Simulation summary

| formula | symmetry | system | method | remark | ω_max(Γ) [cm^-1] | observed |
|---|---|---|---|---|---|---|
| CaNb2O6 | R3, no. 146 | - | MACE-MPA-0 (machine-learned potential) | without LO-TO splitting | 869 | CaNb2O6 (Pbcn): highest zone-centre phonon = 904 cm⁻¹ (powder, FT-Raman at room temperature) |
| BaZrO2Se | P4/mmm | at 2.5 GPa | PET-MAD-S 1.6 (machine-learned potential) | without LO-TO splitting | 358 | - |
| Ta4Co7Ge6 | Im-3m, no. 229 | - | MACE-MPA-0 (machine-learned potential) | without LO-TO splitting | 295 | - |
| YScGaN3 | P3m1, no. 156 | on the lattice of YScInN3 | LDA | without LO-TO splitting | 564 | - |
| InScO3 | P63/mmc | on the lattice of InGaO3 | SevenNet-0 (machine-learned potential) | without LO-TO splitting | 721 | - |
| L12 Pt3Al | - | - | PBEsol | without LO-TO splitting | 223 | - |
| InAlPSb | Pmm2, no. 25 | +1% biaxial strain in the (001) plane | PBE | without LO-TO splitting | 341 | - |
| HfTaC2 | P4/mmm, no. 123 | - | PBE | without LO-TO splitting | 628 | - |
| BN | Fmm2, no. 42 | - | r2SCAN+rVV10 | without LO-TO splitting | 1373 | BN (hexagonal, AA' stacking, P63/mmc): highest zone-centre phonon = 1367 cm⁻¹ (infrared spectroscopy) |
| LaDyAl2O6 | R32, no. 155 | - | SevenNet-0 (machine-learned potential) | without LO-TO splitting | 731 | - |
| zinc-blende CdSe | F-43m | - | r²SCAN | without LO-TO splitting | 164 | zone-centre TO phonon = 169 cm⁻¹ (zincblende, 300 K) |
| Na2ClI | R-3m, no. 166 | - | LDA | without LO-TO splitting | 203 | - |